Calculated properties

| formula | space group | system | functional | remark | result | lab value |
|---|---|---|---|---|---|---|
| Sc2GaN3 | I4/mmm | - | GGA-PBEsol | - | density 5.210 g/cm³; mean distance to the nearest neighbour 2.153 Å; lattice constant a 3.126 Å; lattice constant c 13.15 Å; mean distance from the Ga site to its 6 nearest neighbours 2.193 Å | - |
| CsN2 | I4/mmm | - | GGA-PBEsol | - | density 3.589 g/cm³; mean distance to the nearest neighbour 1.784 Å; lattice constant a 4.549 Å; lattice constant c 7.196 Å; mean distance from the N site to its first shell of neighbours 1.168 Å | - |
| cubic antiperovskite La3AlN | - | - | GGA-PBEsol | - | density 5.980 g/cm³; mean distance to the nearest neighbour 2.722 Å; lattice constant a 5.028 Å; mean distance from the La site to its 2 nearest neighbours 2.514 Å | a = 5.095 Å (X-ray powder diffraction) |
| SrIn2Si2 | P4mm | - | GGA-PBEsol | - | density 4.276 g/cm³; mean distance to the nearest neighbour 2.814 Å; lattice constant a 4.410 Å; lattice constant c 7.457 Å; mean distance from the Sr site to its 9 nearest neighbours 3.375 Å | - |
| rutile WO2 | P42/mnm | - | GGA-PBEsol | - | density 10.86 g/cm³; mean distance to the nearest neighbour 1.968 Å; lattice constant a 4.967 Å; lattice constant c 2.677 Å; mean distance from the W site to its 6 nearest neighbours 2.018 Å | WO2 (monoclinic, P21/c): density = 10.8 g/cm³ (298 K) |
| CsCl-type AuMg | - | +2.4% strain applied along the [001] axis | GGA-PBE | - | density 10.15 g/cm³; mean distance to the nearest neighbour 2.866 Å; shortest distance from Au to its first shell of neighbours 2.866 Å; longest distance from Au to its first shell of neighbours 2.866 Å; mean transverse strain -0.957 % | - |
| MoNbN2 | P321 | - | GGA-PBEsol | - | density 8.259 g/cm³; mean distance to the nearest neighbour 2.041 Å; lattice constant a 5.137 Å; lattice constant c 5.724 Å; mean distance from the Mo site to its first shell of neighbours 2.106 Å | - |
| MnZrO3 | R-3 | - | GGA-PBE | - | density 5.182 g/cm³; mean distance to the nearest neighbour 2.069 Å; lattice constant a 5.451 Å; lattice constant c 14.51 Å; mean distance from the Zr site to its 6 nearest neighbours 2.129 Å | - |
| Li2BiNbO6 | R3 | - | GGA-PBEsol | - | density 6.202 g/cm³; mean distance to the nearest neighbour 1.970 Å; lattice constant a 5.221 Å; lattice constant c 14.01 Å; mean distance from the Bi site to its 6 nearest neighbours 2.114 Å | - |
| SnSi9 | R3m | - | r²SCAN | - | density 2.882 g/cm³; mean distance to the nearest neighbour 2.370 Å; lattice constant a 3.921 Å; lattice constant c 48.22 Å; mean distance from the Sn site to its 4 nearest neighbours 2.519 Å | - |
| HfSnS4 | P3m1 | - | PBE+D3(BJ) | - | density 5.297 g/cm³; mean distance to the nearest neighbour 2.557 Å; lattice constant a 3.631 Å; lattice constant c 11.68 Å; mean distance from the Hf site to its 6 nearest neighbours 2.543 Å | - |
| MnFeCoSn | F-43m | -2.25% uniaxial strain along [110] | GGA-PBEsol | - | density 9.489 g/cm³; mean distance to the nearest neighbour 2.521 Å; shortest distance from Mn to its first shell of neighbours 2.516 Å; longest distance from Mn to its first shell of neighbours 2.566 Å; mean transverse strain 0.777 % | - |
| ordered Pt2Si0.25Ge0.75 | P-6m2 | - | GGA-PBE | - | density 15.75 g/cm³; mean distance to the nearest neighbour 2.547 Å; lattice constant a 4.183 Å; lattice constant c 12.57 Å; mean distance from the Pt site to its first shell of neighbours 2.876 Å | - |
| NaSbO3 | R3c | - | DFT-LDA | - | density 5.704 g/cm³; lattice constant a 5.419 Å | NaSbO3 (brizziite, R-3): density = 4.95 g/cm³ (calculated from X-ray cell) |
| NbFeN2 | P-4m2 | - | GGA-PBEsol | doubtful | density 6.644 g/cm³; mean distance to the nearest neighbour 1.894 Å; lattice constant a 3.227 Å; lattice constant c 4.244 Å; mean distance from the Nb site to its 4 nearest neighbours 2.016 Å | - |
| hcp tantalum | - | - | GGA-PBEsol | - | density 16.58 g/cm³; mean distance to the nearest neighbour 2.869 Å; lattice constant a 2.869 Å; lattice constant c 5.085 Å; mean distance from the Ta site to its 12 nearest neighbours 2.952 Å | Ta (Im-3m): density = 16600 kg/m³ (at STP) |
| Na2PdH4 | I4/mmm | - | GGA-PBEsol | - | density 2.879 g/cm³; mean distance to the nearest neighbour 1.884 Å; lattice constant a 5.256 Å; lattice constant c 6.532 Å; mean distance from the Na site to its 8 nearest neighbours 2.483 Å | - |
| rocksalt silver fluoride | Fm-3m | - | GGA-PBEsol | - | density 7.250 g/cm³; mean distance to the nearest neighbour 2.440 Å; lattice constant a 4.880 Å; mean distance from the F site to its 6 nearest neighbours 2.440 Å | density = 7.076 g/cm³ (293 K), a = 4.92 Å (rocksalt, 298 K) |
| manganese nickel nitride (Mn3NiN) | Pm-3m | +0.75% strain applied along the [001] axis | GGA-PBEsol | - | density 7.577 g/cm³; mean distance to the nearest neighbour 2.019 Å; shortest distance from Mn to its first shell of neighbours 1.861 Å; longest distance from Mn to its first shell of neighbours 1.879 Å; mean transverse strain -0.182 % | - |
| KBaAu2Al2 | Cm | - | GGA-PBE | - | density 6.425 g/cm³; mean distance to the nearest neighbour 2.839 Å; lattice constant a 11.14 Å; lattice constant b 5.079 Å; lattice constant c 7.819 Å; β of the conventional cell 133.2 ° | - |
| LuF3 | P-3m1 | -1.2% uniaxial strain along [0001] | GGA-PBE | - | density 7.043 g/cm³; mean transverse strain 0.116 % | unstrained LuF3 (Pnma): density = 8.44 g/cm³ |
| ordered MgS0.5Se0.5 | P3m1 | - | GGA-PBEsol | - | density 2.731 g/cm³; mean distance to the nearest neighbour 2.478 Å; lattice constant a 4.119 Å; lattice constant c 6.606 Å; mean distance from the Mg site to its 4 nearest neighbours 2.509 Å | - |
| ordered SnTe0.5Se0.5 | P4/mmm | - | rev-vdW-DF2 | - | density 6.153 g/cm³; mean distance to the nearest neighbour 3.105 Å; lattice constant a 4.392 Å; lattice constant c 6.213 Å; mean distance from the Sn site to its 6 nearest neighbours 3.106 Å | - |
| Ga2Sb2SeTe5 | Pm | - | PBE+D3(BJ) | - | density 6.612 g/cm³; mean distance to the nearest neighbour 2.835 Å; lattice constant a 7.037 Å; lattice constant b 4.082 Å; lattice constant c 9.900 Å; β of the conventional cell 103.8 ° | - |